Calculated properties

Li<sub>2</sub>TeO<sub>4</sub> (C2/c) | r²SCAN | calculated E<sub>g</sub>^dir 3.33 eV
Na<sub>3</sub>SbS<sub>4</sub> (I-43m) | HSE | calculated E<sub>g</sub>^dir 3.14 eV
La<sub>3</sub>CuSiS<sub>7</sub> (P6<sub>3</sub>) | HSE | calculated E<sub>g</sub>^dir 2.82 eV
YBi2O4F (R-3m) | HSE06+D3 | calculated E<sub>g</sub>^dir 4.32 eV | crystal density 8.43 g/cm³ | E<sub>compound</sub> − E<sub>competing</sub> phases 14 meV per atom
AlAsO<sub>4</sub> (Cmcm) | r²SCAN | calculated E<sub>g</sub>^dir 3.85 eV
ZrNBr (Pmmn) | HSE06+D3 | calculated E<sub>g</sub>^dir 2.91 eV | crystal density 4.96 g/cm³ | E<sub>compound</sub> − E<sub>competing</sub> phases 64 meV per atom
Tl2Zn3Se2S2 (P-4m2) | HSE | calculated E<sub>g</sub>^dir 1.82 eV
K4NaAlS4 (I222) | HSE | calculated E<sub>g</sub>^dir 4.01 eV
Cd<sub>3</sub>(OH)<sub>6</sub>·2H<sub>2</sub>O (P-1) | r2SCAN+D4 | calculated E<sub>g</sub>^dir 2.80 eV
Cs2BiF5 (Cmcm) | HSE | calculated E<sub>g</sub>^dir 6.59 eV
Al<sub>2</sub>GeS<sub>4</sub> (I4) | HSE | calculated E<sub>g</sub>^dir 2.99 eV
α-UO<sub>3</sub> (P-3m1) | HSE | calculated E<sub>g</sub>^dir 3.26 eV; vs expt.: UO3 (P21): band gap 2.17 eV (experimental value quoted from Idriss)
Cu<sub>3</sub>PaTe<sub>4</sub> (P-43m) | HSE | calculated E<sub>g</sub>^dir 1.19 eV
L21 Ru<sub>2</sub>TiSn | r2SCAN+rVV10 | calculated E<sub>g</sub>^dir 0.24 eV
CaMgF<sub>4</sub> (C2/c) | r²SCAN | calculated E<sub>g</sub>^dir 7.94 eV
LuOCl (R-3m) | HSE | calculated E<sub>g</sub>^dir 6.35 eV
2H beta-GaSe | HSE | calculated E<sub>g</sub>^dir 1.88 eV; vs expt.: smallest direct gap 1.97 eV (powder, diffuse reflectance)
CdI2-type MgI<sub>2</sub> (P-3m1) | r2SCAN+rVV10 | calculated E<sub>g</sub>^dir 4.46 eV
AgAlTe2 (I-42d) | HSE | calculated E<sub>g</sub>^dir 2.12 eV; vs expt.: band gap 2.35 eV (chalcopyrite)
CuI (P4<sub>2</sub>/mnm) | HSE | calculated E<sub>g</sub>^dir 2.51 eV; vs expt.: CuI (sphalerite, F-43m): band gap 3.06 eV (298 K)
KCuSc<sub>2</sub>Te<sub>4</sub> (P2/m) | r2SCAN+rVV10 | calculated E<sub>g</sub>^dir 0.79 eV
Nd<sub>2</sub>BeTiO<sub>6</sub> (R-3) | HSE (remark: 4f levels left out) | calculated E<sub>g</sub>^dir 4.74 eV
MgGaAlTe<sub>4</sub> (I-4) | HSE | calculated E<sub>g</sub>^dir 2.55 eV
Eu<sub>2</sub>SeF<sub>2</sub> (I4/mmm) | r²SCAN | calculated E<sub>g</sub>^dir 0.55 eV